According to RPBE, ThRu2Si2 (Fddd, No. 70) (slab: large) (remark: +0.98 eV on another face) has a ΔE_H* − ΔE_N* (RPBE) of 0.52 eV.
According to DFT (r2SCAN), the (100) face of lead monoxide (I4_1/a, No. 88) has a surface energy of 0.33 J/m^2.
At the DFT (r2SCAN) level, PbHf7O16 (P1) shows a net magnetic moment μ of 0.00 μB/atom.
At the hybrid DFT (HSE06) level, Pt3SbP5 (P3, No. 143) shows a calculated band gap of 1.17 eV.
At the DFT (r2SCAN) level, the (112) face of gallium vanadate (Cmcm, No. 63) shows an ionization energy of 8.11 eV.
According to DFT (r2SCAN), Na2Ba5Mg3H18 (R-3, No. 148) has a calculated band gap of 2.54 eV.
According to DFT (r2SCAN), Cs2Th2O5 (C2/m, No. 12) has a net magnetic moment μ of 0.00 μB/atom.
According to hybrid DFT (HSE06), Zn4Be2As3N9 (Cmc21) has a ΔEf of -0.18 eV/atom.
At the DFT (r2SCAN) level, the (42-1) face of Zr5Al13Ge2 (C2/m, No. 12) shows a work function φ of 4.03 eV.
At the DFT (r2SCAN) level, ZrCuAuP2 (P3m1) shows a ΔEf of -0.59 eV/atom.
According to DFT (r2SCAN), Ti3RuO8 (Pmmm, No. 47) has a mass density of 4.92 g/cc, an energy relative to competing phases of 44 meV/atom and a cohesive energy of 6.33 eV/atom.
According to DFT (r2SCAN), RhIr3Si2 (P-4m2) has a ΔEf of -0.59 eV/atom.
According to r2SCAN+rVV10, with faces that a learned potential relaxed and DFT didn't, SnTe4 (I41/a) has a formation energy of a 5 nm nanoparticle from MLIP-relaxed slabs (no DFT relaxation) of 0.048 eV/atom.
According to DFT (r2SCAN), the (001) face of Ag3Hg2Zn2 (I4/mmm, No. 139) has a surface energy of 0.49 J/m^2.
According to DFT (r2SCAN), Ta6PdTe (Cmcm, No. 63) has a volume of 19.4 Å³/atom.
According to DFT (r2SCAN), Zn2SeS (I-42d, No. 122) has a ΔEf of -0.91 eV/atom.
At the DFT (r2SCAN) level, the (211) face of Fe3Ni4Al8 (Pm-3m, No. 221) shows a work function φ of 4.65 eV.
According to DFT-PBEsol, the (010) face of BaIrAs2 (Cmcm, No. 63) has a work function φ of 4.31 eV.
According to DFT-PBEsol, rhombohedral germanium monoselenide has a bulk modulus of 49 GPa. When GeSe (Pnma) is measured, the bulk modulus is 37.9 GPa.
According to r2SCAN+rVV10, TlGaO2 (I-42d) has a volume of 15.7 Å³/atom.
According to r2SCAN+rVV10, MgCdGe2N4 (Pc, No. 7) has a ΔEf of -0.47 eV/atom.
At the DFT (r2SCAN) level, CsTi9Nb6N18 (P-31m) shows a ΔEf of -1.49 eV/atom.
At the rev-vdW-DF2 level, ilmenite-type potassium metaantimonate shows a calculated band gap of 2.72 eV.
According to DFT (r2SCAN), Ca2BiTaO6 (R3) has a bulk modulus of 94 GPa.